Calculated properties

* Ni3IrSe8 (P-3m1), sheet, 3-layer-thick film: r²SCAN+rVV10 density of states within about 0.2 eV of the Fermi energy 0.300 states/eV per atom
* ordered InSe0.875S0.125 (P3m1), neutral fluorine interstitial (F(i)), 48-atom cell, chemical potentials of the pure elements: SevenNet-l3i5+D3(BJ) (machine-learned potential) defect formation energy -2.8 eV
* Ca6SeTe5 (C2/m): MACE-MPA-0 (machine-learned potential) Hill shear modulus 25.81 GPa, Young's modulus E in the Hill approximation 62.71 GPa, Hill-averaged Poisson ratio 0.215, speed of sound (longitudinal, polycrystalline) 4.125 km s⁻¹, transverse acoustic velocity vT in polycrystalline form 2.485 km s⁻¹, Debye temperature derived from elastic moduli 258.5 K
* La2CuSi (R3m), (11-20) surface, 6.3 Å film: PBEsol WF 3.1 eV
* M'-YTaO4 (P2/c), Bi substituting for Ta, 1 in 4: PBEsol substitutional energy 7.6 eV
* MoZr2HfN4 (P3m1), niobium-on-hafnium substitution (Nb(Hf)), substituted fraction x = 1/4: r²SCAN+SOC density of states within about 0.4 eV of the Fermi energy 0.460 states/eV per atom
* BiInO3 (Pnma): HSE06 volume per atom 14 A^3/atom; vs experiment: volume 13.99 Å³/atom (diffraction)
* Co9WNbTi (Amm2), aluminum-on-cobalt substitution (Al(Co)) (next to 8 Co, 2 Nb and 2 W), substituted fraction x = 1/18: HSE06 substitutional energy -1.0 eV
* TiNaCsO3 (Cmcm), sulfur-on-oxygen substitution (S(O)) (6-fold site), substituted fraction x = 1/18: r2SCAN (remark: doubtful: it relaxed to a cell whose proportions differ from the given one's by over 8%) calculated largest energy gap near the Fermi level 3.409 eV, calculated E_gap (HOMO-LUMO) 3.409 eV
* CrTl2NaCl6 (11-20) (P-3m1), 10.3 Å thick layer: MACE-MPA-0 (machine-learned potential) surface energy 0.1 J/m2
* AlCo3Sc2 (R-3m): LDA density of states within about 0.4 eV of the Fermi energy 1.247 states/eV per atom
* Hf2ZrCo4Si4 (Immm), neutral H interstitial, 33-atom cell, from the pure elements: vdW-DF-cx (remark: doubtful: it includes the strain energy of another functional's geometry) defect formation energy 0.0 eV